| Formula | Space group | Case | Functional | Remark | Result | experimental value |
|---|---|---|---|---|---|---|
| Pb3S4Sn | P4/mmm, no. 123 | - | PW91 | - | computed gap between filled and empty levels 0.000 eV | - |
| BaO6SnSrTi | Pmmm, no. 47 | - | MACE-MPA-0 (machine-learned potential) | - | volume 13.4 Å³/atom | - |
| alpha-Cl2Mg | - | 2D sheet, 2-layer | r2SCAN+D3(BJ) | - | electron affinity 1.68 eV | - |
| CaCd2La | Fm-3m, no. 225 | - | PBE | - | density of states within about 0.2 eV of the Fermi level 0.714 states/eV per atom; mean Fermi velocity 4.543 10⁵ m/s | - |
| Bi2GeSb2Te7 | P3m1, no. 156 | neutral antimony-on-tellurium antisite defect (SbTe) (site 5 of 7), 36-atom cell, μ_i = μ_i(pure element) | PET-OMat-S (machine-learned potential) | doubtful: it includes the strain energy of another functional's geometry | formation energy 0.83 eV | - |
| WN | P63mc | (10-10) surface, 7.5 Å film | LDA | - | work function 4.65 eV | WN (phase not stated): work function = 5 eV |
| SSeZr | P3m1, no. 156 | 2D sheet, 3-layer | HSE06@PBE | doubtful: the k-mesh, or the interpolation on it, may be too coarse | computed band gap 1.30 eV | bulk SSeZr (alloy, P-3m1): band gap = 1.32 eV (optical absorption) |
| NbPt2Si3 | Pmc21, no. 26 | hafnium-on-niobium substitution (HfNb), substituted fraction x = 1/4 | r2SCAN | - | lattice constant a 3.575 Å; lattice constant b 9.421 Å; lattice constant c 5.521 Å; mean distance from the doped site to its 10 nearest neighbours 2.781 Å; change in volume per atom 1.193 % | - |
| (11-20)-oriented As4GaIn4Sb surface | R3m, no. 160 | 4.3 Å thick layer | LAK | - | electron affinity 3.49 eV | - |
| HfSiO4 | Cmmm | - | PBE | - | computed band gap 1.82 eV | HfSiO4 (amorphous): band gap = 6.0 eV |
| C3GeSi5Sn | Cm, no. 8 | - | GFN1-xTB (tight binding) | - | transverse speed of sound in a polycrystal 3.644 km/s; elastic Debye temperature 485.4 K | - |
| hcp Zn | P63/mmc | - | PBE | - | lattice constant a 2.625 Å; lattice constant c 5.099 Å; density 7.135 g/cm³; mean distance to the nearest neighbour 2.625 Å; shortest distance between two atoms 2.625 Å | a = 2.665, c = 4.947 Å (293 K), density = 7130 kg/m³ (293 K) |
| AsC11Si6Ti6 | P3m1, no. 156 | middle dopant pair | HSE06+D3(BJ) | - | computed widest gap near the Fermi level 1.018 eV; computed gap between filled and empty levels 0.207 eV | - |
| (110)-oriented InP surface | - | 8.3 Å thick layer | r2SCAN | doubtful: it includes the strain energy of another functional's geometry | surface energy 0.71 J/m2 | surface energy = 0.86 J/m² ((110) face, fracture surface energy) |
| Zn3S2Se | Cc | (010) surface, 17.2 Å film | HSE06@PBE | - | computed smallest direct gap 3.379 eV | - |
| Hf2N6TiZr3 | P3m1, no. 156 | neutral missing titanium atom (VTi), supercell size: 48 atoms | PBEsol | - | mean outward shift of the defect site's first shell of neighbours 0.097 Å; largest shift of a host atom 0.102 Å | - |